Computed values

Task: estimate the r2SCAN+D3(BJ) result for a sheet of ZrSnS2Se2 (Pm) (1 layer).
Answer: energy of formation -0.97 eV per atom

Q: What does DFT-PBE give for the (100) surface of FeB-type TiSi (Pnma) (13.1 Å film)?
A: The density of states within about 0.2 eV of the Fermi level is 0.551 states/eV per atom.

Q: What does DFT-r2SCAN give for the (11-20) surface of InGaTe2 (R-3m) (4.2 Å film)?
A: The electron affinity is 4.76 eV.

Task: estimate the DFT-PBE result for the (100) LiBGeO$_4$ surface (I$\bar{4}$, #82) (9.0 Å thick film) (remark: doubtful: it includes the strain energy of another functional's geometry).
Answer: surface energy 1.52 J/m²

Q: What does DFT-PBE give for C substituting for N (next to 1 Ge and 3 Zn) in ZnGeN2 (R3m) (under -0.8% of biaxial strain in the (0001) plane (on the ordered crystal's own axes), 1 in 14) (remark: doubtful: the moment doesn't fit the electron count, so bands are partly filled on this k-mesh)?
A: The theoretical gap between filled and empty levels is 0.000 eV.

Q: What does MS2 give for zinc-blende silicon carbide?
A: The volume is 10.4 Å³ per atom.
When it is measured, the volume is 10.35 Å³/atom (diffraction).

Q: What does DFT-PBE give for a sheet of ScSbSeTe2 (remark: doubtful)?
A: The electron affinity is 4.97 eV.

Task: estimate the LDA (VWN) result for the (110) surface of Cu (Fm-3m) (3.8 Å film) (remark: doubtful).
Answer: density of states within about 0.2 eV of the Fermi level 0.360 states/eV per atom